Calculations on MgZn₇S₈ [P3m1] (biaxially strained by +3% in the (0001) plane, cell otherwise fixed) with HSE06@PBE yield a calculated smallest direct gap of 2.991 eV.

With GW (G0W0 from PBE), we obtain for Al₂AsP [P3m1] a calculated smallest direct gap of 2.660 eV.

With r2SCAN+rVV10, we obtain for zirconium titanate [I4̄m2] a calculated smallest direct gap of 2.941 eV. As measured, ZrTiO4 (alloy, Pbcn) has a band gap of 3.65 eV (diffuse reflectance at room temperature).

Calculations on ZrSSe [P3m1] with DFT-LDA yield a calculated smallest direct gap of 1.135 eV.

Calculations on TiSi₂C₃ [I4̄m2] with DFT (PBE) yield a calculated smallest direct gap of 0.852 eV.

Calculations on WMoS₂Te₂ [P3m1] ((0001)-plane biaxial strain: +4.5%) with GLLB-SC (remark: doubtful: the gap is so narrow that the bands may be crossed or inverted) yield a calculated smallest direct gap of 0.936 eV.

Calculations on InGa₃Te₂Se₂ [P3m1] (at 2 GPa) with hybrid DFT (HSE06) yield a calculated smallest direct gap of 0.657 eV.

With hybrid DFT (HSE06), we obtain for Mg3Zn2O5 [R-3m] (at 2 GPa) a calculated smallest direct gap of 4.078 eV.

With PBE+D3(BJ), we obtain for BiSbSe₂I₂ [Pmn2₁] (biaxially strained by -2.25% in the (010) plane, cell otherwise fixed) a calculated smallest direct gap of 1.387 eV.

With DFT (PBEsol), we obtain for WMoO₆ [P2₁] (-3% uniaxial strain parallel to [010]) a calculated smallest direct gap of 1.388 eV.

Calculations on wurtzite aluminium antimonide with B3LYP yield a calculated smallest direct gap of 2.220 eV. In the lab, AlSb (F-43m) shows a smallest direct gap of 2.22 eV (300 K).

With mBJ, we obtain for OsSnS [Pmn2₁] a calculated smallest direct gap of 1.101 eV.